Q: What does r2SCANh give for Lu2Si2O7 [C2/m]?
A: The calculated band gap is 6.24 eV.
As measured, it has an optical gap of 7.15 eV (10 K, exciton peak in synchrotron VUV luminescence excitation).